Task: estimate the PBE result for the (11-20) surface of In2GaAlN4 (space group P3m1) (8.4 Å film).
Answer: electron affinity (EA) 4.52 eV

Task: estimate the PBE result for a (110)-oriented slab of InAs (about 9 Å thick).
Answer: electron affinity (EA) 4.03 eV

Task: estimate the PBE+D3 result for the (100) surface of beta-Ga2O3 (space group C2/m) (18.2 Å film).
Answer: electron affinity (EA) 5.05 eV
Experiment gives it an electron affinity of 4 eV (single crystal, (100) face, photoemission spectroscopy).

Q: What does HSE06@PBE give for the (110) surface of zinc-blende GaP (space group F-43m) (7.8 Å film)?
A: The electron affinity (EA) is 3.81 eV.
Measurements on it find an electron affinity of 3.74 eV ((110) face, photoemission ionisation energy less the band gap).